Calculations on a nanosheet of MoSeTe (R3m, rhombohedral) (number of layers: 5) with PBE+D3(BJ) yield a cleaving energy of 0.69 J/m2.
Calculations on the neutral Sn vacancy in ZnSnP$_2$ (P$\bar{4}$m2, tetragonal) (32-atom supercell, referenced to the pure elements) with PBEsol+D3(BJ) (remark: doubtful: it includes the strain energy of another functional's geometry) yield an E$_f$ of 5.18 eV.
With rigid-ion Morse (force field), we obtain for the (001) surface of ZrTiO4 (P21212) (11.4 Å film) a surface energy γ of 3.84 J/m2.
With DFT (PBE), we obtain for a Mo(110) slab (slab thickness = 15.4 Å) a work function φ of 4.23 eV. Experimentally, the (110) surface of Mo (Im-3m) has a work function of 4.95 eV ((110) face).
With DFT-LDA, we obtain for Li$_8$PbO$_6$ (R$\bar{3}$, rhombohedral) a calculated maximum bandgap in the neighbourhood of the Fermi energy of 2.535 eV and a calculated E$_{LUMO}$ − E$_{HOMO}$ of 2.535 eV.
With DFT (PBEsol), we obtain for ordered PtIn$_{1.5}$Al$_{0.5}$ (Cmmm, orthorhombic) an enthalpy of formation of -0.55 eV/atom.
With HSE06@PBE, we obtain for Sb replacing Se in GeSSe (Cc, monoclinic) (8.33% Sb-doped) a calculated E$_{LUMO}$ − E$_{HOMO}$ of 0.975 eV, a net spin magnetic moment per cell of 1 Bohr magnetons and a largest single-site spin moment (m$_{max}$) of 0.234 Bohr magnetons.
With r2SCAN meta-GGA, we obtain for alpha-AuTi$_3$ (Pm$\bar{3}$m, cubic) an electronic density of states near the Fermi level (within about 0.2 eV) of 1.466 states/eV per atom.
Calculations on a CaZn$_2$As$_2$(11$\bar{2}$0) slab (P$\bar{3}$m1, trigonal) (slab thickness = 4.2 Å) with DFT (PBE) yield a surface energy γ of 0.55 J/m2.
With DFT (PBEsol), we obtain for CoPtCu (P3m1, trigonal) a net magnetization of 0.64 μB/atom.
With DFT (PBE), we obtain for Sb replacing Ti in pyrophanite (MnTiO$_3$) (R$\bar{3}$, rhombohedral) (1 of 8 replaced) (remark: doubtful: it includes the strain energy of another functional's geometry) a substitution energy E$_{sub}$ of 7.16 eV.
Calculations on the (010) surface of C54 TiSi2 (Fddd) (10.2 Å film) with DFT (PBEsol) yield a work function φ of 4.65 eV. In experiments on TiSi2 (Fddd), the work function is 3.95 eV.
With DFT (PBEsol), we obtain for Ag replacing In in Hf$_2$InC MAX phase (P6$_3$/mmc, hexagonal) (1 of 8 replaced) an electronic density of states near the Fermi level (within about 0.4 eV) of 0.358 states/eV per atom.
Calculations on IrNiSi$_2$ (Pmc2$_1$, orthorhombic) with MACE-MPA-0 (machine-learned potential) yield an atomic volume of 13.3 Å³ per atom.
Calculations on B replacing Si (site 1 of 3) in ordered Ge$_{0.1}$Si$_{0.9}$ (I$\bar{4}$, tetragonal) (1 of 27 replaced) with DFT (PBEsol) yield a substitution energy E$_{sub}$ of 0.71 eV.
Calculations on a nanosheet of WS$_2$ with r2SCAN meta-GGA yield an ionization energy of 5.91 eV.
With DFT (PBE), we obtain for N substituting for S in rock-salt BaS (Fm-3m) (6.25% N) (remark: doubtful) a largest single-site spin moment (m$_{max}$) of 0.846 Bohr magnetons.
With PET-OMAD-S (machine-learned potential), we obtain for a LiSrSb(010) slab (Pnma, orthorhombic) (slab thickness = 4.7 Å) a surface energy γ of 0.65 J/m2.
Calculations on CuNiCo$_4$S$_8$ (F$\bar{4}$3m, cubic) with r2SCAN meta-GGA yield a theoretical density of 4.972 g cm⁻³, an average nearest-neighbor distance of 2.208 Å, an a-axis lattice constant of 9.363 Å, an average bond length from Cu to its 4 closest atoms of 2.222 Å and an average bond length from Ni to its 4 closest atoms of 2.176 Å.
With HSEsol, we obtain for Hg substituting for Ag (next to 3 Br and 3 Cl) in Ag3ClBr2 (P-3m1) (1 in 12) (remark: doubtful) a net spin magnetic moment per cell of 0.500 Bohr magnetons and a largest single-site spin moment (m$_{max}$) of 0.207 Bohr magnetons.
With DFT (PBEsol), we obtain for gamma-ZrH an a-axis lattice constant of 3.188 Å and a unit-cell edge length c of 4.997 Å. Experiment gives ZrH (P42/mmc) a = 3.243, c = 4.948 Å (diffraction).
With HSE06@PBE, we obtain for a wurtzite CdSe(11$\bar{2}$0) slab (slab thickness = 6.4 Å) an ionization energy of 6.41 eV. As measured, CdSe (P63mc) has an ionisation energy of 6.62 eV (photoemission).
With MACE-MPA-0 (machine-learned potential), we obtain for Cd replacing Al in ordered Al$_{0.5}$Ga$_{0.5}$P (P$\bar{4}$m2, tetragonal) (1 of 8 replaced) a substitution energy E$_{sub}$ of 1.18 eV.
With PET-MAD-S 1.6 (machine-learned potential), we obtain for ordered Al$_{0.75}$Ga$_{0.25}$P (P$\bar{4}$3m, cubic) a maximum zone-centre vibrational frequency of the computational cell of 431.0 cm⁻¹ and a ΔE$_{mix}$ vs. F$\bar{4}$3m AlP and F$\bar{4}$3m GaP of 0.507 meV/atom.
With optB86b-vdW, we obtain for a WGeSi(110) slab (I4mm, tetragonal) (slab thickness = 11.5 Å) a work function φ of 4.52 eV.
With DFT (PBEsol), we obtain for a δ-TiH$_2$(111) slab (Fm$\bar{3}$m, cubic) (slab thickness = 12.8 Å) an electronic density of states near the Fermi level (within about 0.2 eV) of 0.724 states/eV per atom.
With DFT (PBE), we obtain for a neutral In vacancy (site 1 of 2) in InAl2Sb3 (P1) (24-atom cell) a calculated maximum bandgap in the neighbourhood of the Fermi energy of 0.446 eV and a calculated E$_{LUMO}$ − E$_{HOMO}$ of 0.000 eV.
With DFT (PBEsol), we obtain for Ga replacing In (site 4 of 6) in In$_3$As$_2$Sb (P1, triclinic) (1 of 12 replaced) an a-axis lattice constant of 4.381 Å, a cell length b of 7.614 Å, a unit-cell edge length c of 11.58 Å, a mean dopant–neighbour distance over the 4 closest atoms of 2.577 Å and an atomic volume change ΔΩ/Ω$_0$ of -1.682 %.
With DFT (PBE), we obtain for a nanosheet of HfSn$_2$S$_6$ (R$\bar{3}$, rhombohedral) (1 monolayer) an electron affinity of 5.85 eV.
Calculations on VNbS$_4$ (Cmmm, orthorhombic) with PET-OMAD-S (machine-learned potential) yield an enthalpy of formation of -0.90 eV/atom.
Calculations on the neutral N vacancy (next to 6 Ti) in ordered Zr$_{0.2}$Ti$_{0.8}$N (C2/m, monoclinic) (30-atom supercell, referenced to the pure elements) with PET-OMAD-S (machine-learned potential) yield an E$_f$ of 2.88 eV.
Calculations on a ScVC$_2$(11$\bar{2}$0) slab (R$\bar{3}$m, rhombohedral) (slab thickness = 6.1 Å) with DFT (PBE) yield an electronic density of states near the Fermi level (within about 0.2 eV) of 0.254 states/eV per atom.